DFT results

S1 Se2 Zn3 (100) (Cmc21), film thickness 11.7 Å; HSE06@PBE; theoretical smallest direct gap: 3.193 eV
Mo1 Se4 Ti1 (P-6m2), Al atom occupying a Mo lattice site (Al_Mo), 1 out of 4; r2SCAN+rVV10; density of states within about 0.4 eV of the Fermi level: 0.515 states/eV per atom
orthorhombic CuS (Cmcm), (001) surface, 13.7 Å film; PBEsol (remark: doubtful: it includes the strain energy of another functional's geometry); surface energy: 0.8 J/m²
Fe2 Ni1 O3, (001) slab, ≈13 Å thick, Fe → Cu substitution at the outermost Fe sites; PBE; density of states within about 0.2 eV of the Fermi level: 0.489 states/eV per atom; spin polarisation near the Fermi level: -40.23 %; largest spin moment on one atom: 3.779 μB
WMo2C3 (P-6m2), neutral N interstitial, 24-atom cell; PBEsol; largest shift of a host atom: 0.620 Å
In1 Te1 (P63/mmc), free-standing 2D crystal, 2-layer slab; PBE+D3; electron affinity: 4.1 eV
Co1 Nb1 Ru1 Ti1 (Imma); MACE-MPA-0 (machine-learned potential); volume: 15 Å³ per atom
As1 B6 N5 (P31m); GFN1-xTB (tight binding); mean electron mass: 1.78 electron masses
S2 Si1, (110) slab, ≈10 Å thick, S → Te substitution at the outermost S sites; PBE; electron affinity: 4.1 eV
SnGe (Fmmm), (100) surface, 11.0 Å film; LDA (remark: doubtful); density of states within about 0.2 eV of the Fermi level: 0.514 states/eV per atom
Co1 Ni2 Si6 (100) (Immm), film thickness 3.8 Å; r2SCAN; mean distance to the nearest neighbour: 2.279 Å; distance between the film's outermost nuclei: 2.060 Å; shortest distance between two atoms: 2.271 Å
HfMoSi (Pnma), (001) surface, 4.1 Å film; PBEsol; surface energy: 2.7 J/m²
L12 NiAu3 (Pm-3m); PBEsol; lattice constant a: 3.948 Å; density: 17.52 g/cm³; mean distance to the nearest neighbour: 2.792 Å; shortest distance between two atoms: 2.792 Å
TlSe (I4/mcm), (101) surface, 5.2 Å film; LDA; mean distance to the nearest neighbour: 2.725 Å; distance between the film's outermost nuclei: 3.933 Å; shortest distance between two atoms: 2.596 Å
S4 Sn1 Zr1 (C2/m), free-standing 2D crystal, 1 monolayer; HSEsol; theoretical band gap: 1.0 eV
C1 Hf1 (P63mc), N atom occupying a C lattice site (N_C) (site 2 of 2), 1 out of 16; PBE0; theoretical gap between filled and empty levels: 0.000 eV
Mo1 Se1 Te1 (P-3m1); PET-MAD-S 1.6 (machine-learned potential) (remark: doubtful: it includes the strain energy of another functional's geometry); energy of formation: -0.5 eV per atom
Ge1 Si3 (11-20) (P3m1), H-capped slab of thickness 7.7 Å; HSE06; ionization potential: 5.3 eV
2H-MoS2 (P63/mmc), neutral S vacancy (V_S), 24-atom simulation cell, +0.75% equibiaxial strain parallel to (0001); non-SCC DFTB+LJ (tight binding); theoretical widest gap near the Fermi level: 0.469 eV; theoretical gap between filled and empty levels: 0.469 eV
Ge1 S2 Sb2 Te2 (R3m), free-standing 2D crystal, 1 monolayer; rev-vdW-DF2; mean distance to the nearest neighbour: 2.827 Å; height between the outermost atoms: 10.19 Å; lattice constant a: 4.060 Å
Bi1 Sb1 Sn1 Te4 (R3m), Pb atom occupying a Bi lattice site (Pb_Bi), 1 out of 4; rev-vdW-DF2; substitution energy: -0.1 eV
O2 Si1 (100) (Pna21), film thickness 10.3 Å; PBE; theoretical smallest direct gap: 2.326 eV [measured: bulk O2 Si1 (P42/mnm): optical gap = 8.75 eV (single crystal, 290 K, optical absorption threshold)]
Ge1 Sn1 Te2 (P4/mmm), neutral Ge vacancy (V_Ge), supercell size: 32 atoms; PBEsol; mean outward shift of the defect site's first shell of neighbours: 0.079 Å; largest shift of a host atom: 0.080 Å
ferroelectric orthorhombic ZrO2 (100), film thickness 5.3 Å; PBEsol (remark: doubtful: a label or description may not fit the structure that was computed); electron affinity: 3.6 eV [measured: ZrO2 (phase not stated): electron affinity = 2.4 eV]